Calculated properties

Calculations on monoclinic AsGa3InSb3 (No. 8) with PBEsol yield a density of 5.577 g/cm³, a mean distance to the nearest neighbour of 2.581 Å, a lattice constant a of 14.31 Å, a lattice constant b of 4.312 Å, a lattice constant c of 7.492 Å and a β of the conventional cell of 100.1 °. With PBEsol, we obtain for tetragonal La2NiO6Ru (No. 123) a density of 7.659 g/cm³, a mean distance to the nearest neighbour of 2.062 Å, a lattice constant a of 3.826 Å, a lattice constant c of 7.902 Å and a mean distance from the Ru site to its 6 nearest neighbours of 1.946 Å. With r2SCAN, we obtain for cubic LaO6Sr2Zr (No. 225) a density of 5.058 g/cm³, a mean distance to the nearest neighbour of 2.288 Å, a lattice constant a of 8.700 Å and a mean distance from the Zr site to its 6 nearest neighbours of 2.063 Å. With r2SCAN, we obtain for monoclinic zirconium oxide (No. 12) a density of 4.584 g/cm³, a mean distance to the nearest neighbour of 2.008 Å, a lattice constant a of 13.27 Å, a lattice constant b of 3.986 Å, a lattice constant c of 7.064 Å and a β of the conventional cell of 107.2 °. When ZrO2 (monoclinic, P21/c) is measured, the density is 5.7 g/cm³. Calculations on Sb (P63/mmc) with r2SCAN yield a density of 6.790 g/cm³, a mean distance to the nearest neighbour of 3.124 Å, a lattice constant a of 4.124 Å, a lattice constant c of 4.043 Å and a shortest distance from Sb to another atom of 3.124 Å. Experimentally, it has a = 3.33, c = 5.23 Å (diffraction). Experimentally, Sb (trigonal, R-3m) has a density of 6.62 g/cm³ (293 K). Calculations on tetragonal Co2Pd (No. 123) with PBEsol yield a density of 8.132 g/cm³, a mean distance to the nearest neighbour of 2.471 Å, a lattice constant a of 4.217 Å, a lattice constant c of 2.576 Å and a mean distance from the Pd site to its 10 nearest neighbours of 2.492 Å. With PBEsol, we obtain for hexagonal hafnium(III) nitride (No. 194) (started as NiAs type) a density of 13.58 g/cm³, a mean distance to the nearest neighbour of 2.280 Å, a lattice constant a of 3.114 Å, a lattice constant c of 5.608 Å and a shortest distance from Hf to another atom of 2.280 Å. In experiments on HfN (Fm-3m), the density is 14 g/cm³ (theoretical density). With LDA, we obtain for cubic CCd3Sc (No. 221) a density of 7.029 g/cm³, a mean distance to the nearest neighbour of 2.454 Å, a lattice constant a of 4.533 Å and a mean distance from the Cd site to its 2 nearest neighbours of 2.266 Å. With PBEsol, we obtain for orthorhombic PtSi4Ti (No. 38) a density of 7.015 g/cm³, a mean distance to the nearest neighbour of 2.566 Å, a lattice constant a of 4.224 Å, a lattice constant b of 3.409 Å, a lattice constant c of 11.68 Å and a mean distance from the Pt site to its 10 nearest neighbours of 2.657 Å. With PBEsol, we obtain for cubic lithium iodide (No. 225) (-1% biaxial strain in the (001) plane) a density of 4.385 g/cm³, a mean distance to the nearest neighbour of 2.922 Å, a shortest distance from Li to its first shell of neighbours of 2.922 Å, a longest distance from Li to its first shell of neighbours of 2.969 Å and a strain normal to the (001) plane of 0.602 %. Experimentally, unstrained LiI (cubic, Fm-3m) has a density of 4.08 g/cm³. Calculations on CsCl-type SiRu (Pm-3m) with PBEsol yield a density of 8.656 g/cm³, a mean distance to the nearest neighbour of 2.525 Å, a lattice constant a of 2.915 Å and a mean distance from the Si site to its 8 nearest neighbours of 2.525 Å. As measured, it has a density of 8.5 g/cm³ (β, B2) and a = 2.9 Å (α, CsCl type). Calculations on orthorhombic AgBr4KPd (No. 47) with PBE yield a density of 4.334 g/cm³, a mean distance to the nearest neighbour of 2.702 Å, a lattice constant a of 4.034 Å, a lattice constant b of 7.192 Å, a lattice constant c of 7.567 Å and a mean distance from the Ag site to its 8 nearest neighbours of 3.192 Å. With PBE, we obtain for orthorhombic B2FePt (No. 38) a density of 11.94 g/cm³, a mean distance to the nearest neighbour of 2.027 Å, a lattice constant a of 3.174 Å, a lattice constant b of 3.156 Å, a lattice constant c of 7.570 Å and a mean distance from the Pt site to its 7 nearest neighbours of 2.287 Å. With PBE, we obtain for tetragonal CaHf2O6Sr (No. 123) a density of 6.895 g/cm³, a mean distance to the nearest neighbour of 2.225 Å, a lattice constant a of 4.120 Å, a lattice constant c of 8.239 Å and a mean distance from the Ca site to its 12 nearest neighbours of 2.898 Å. With LDA, we obtain for trigonal CHfSiSn (No. 156) a density of 8.147 g/cm³, a mean distance to the nearest neighbour of 2.236 Å, a lattice constant a of 3.188 Å, a lattice constant c of 15.62 Å and a mean distance from the Hf site to its first shell of neighbours of 2.732 Å. With PBEsol, we obtain for rhombohedral K2NbO6Ta (No. 160) a density of 5.841 g/cm³, a mean distance to the nearest neighbour of 2.108 Å, a lattice constant a of 5.646 Å, a lattice constant c of 13.84 Å and a mean distance from the K site to its 6 nearest neighbours of 2.801 Å.